F$_{4}$ORb$_{2}$V [P4mm] | r2SCAN (remark: the magnetic order is undecided) | largest atomic moment 0.73 μB | magnetisation 0.08 T | lead of parallel spins over the best other order 0.0 meV per magnetic atom
Gd2CI2 [P-3m1] | r²SCAN+rVV10 (remark: the magnetic order is undecided) | largest atomic moment 6.98 μB | magnetisation 0.00 T | lead of parallel spins over the best other order -1 meV per magnetic atom
IrK$_{2}$LaO$_{6}$ [Fm$\bar{3}$m] | r2SCAN | largest atomic moment 0.69 μB | magnetisation 0.00 T | size of the spin polarisation at Fermi level 0.0 % | lead of parallel spins over the best other order -20 meV per magnetic atom
Li$_{5}$Ni$_{13}$O$_{18}$ [C2/m] | r²SCAN+U | largest atomic moment 1.65 μB | magnetisation 0.11 T | size of the spin polarisation at Fermi level 54 % | lead of parallel spins over the best other order -63 meV per magnetic atom
AuCrO2 [R-3m] | r²SCAN+U | largest atomic moment 2.48 μB | magnetisation 0.00 T | lead of parallel spins over the best other order -4 meV per magnetic atom
Cu2MnS2 [P-3m1] | r²SCAN+rVV10 | largest atomic moment 4.34 μB | magnetisation 0.00 T | lead of parallel spins over the best other order -11 meV per magnetic atom
As$_{2}$GaLiMn [Pmmn] | r²SCAN+rVV10 | largest atomic moment 3.86 μB | magnetisation 0.00 T | lead of parallel spins over the best other order -377 meV per magnetic atom
Ru$_{3}$V [P6$_{3}$/mmc] | r2SCAN | largest atomic moment 0.52 μB | magnetisation 0.07 T | size of the spin polarisation at Fermi level 12 % | lead of parallel spins over the best other order 8 meV per magnetic atom
MnSe$_{2}$V [Pnnm] | r2SCAN | largest atomic moment 4.30 μB | magnetisation 0.00 T | lead of parallel spins over the best other order -156.7 meV per magnetic atom
CaCuF$_{6}$Rb$_{2}$ [P4/mmm] | r2SCAN (remark: the magnetic order is undecided) | largest atomic moment 0.80 μB | magnetisation 0.00 T | lead of parallel spins over the best other order 0.0 meV per magnetic atom
CoGeO3 [C2/c] | r²SCAN+U | largest atomic moment 2.62 μB | magnetisation 0.00 T | lead of parallel spins over the best other order -4 meV per magnetic atom [measured: ordered moment 2.86 μB (single crystal, for Co, 3 K, single-crystal neutron diffraction)]
La2Mn2GeO7 [P-421m] | r2SCAN | largest atomic moment 3.53 μB | magnetisation 0.00 T | lead of parallel spins over the best other order -175 meV per magnetic atom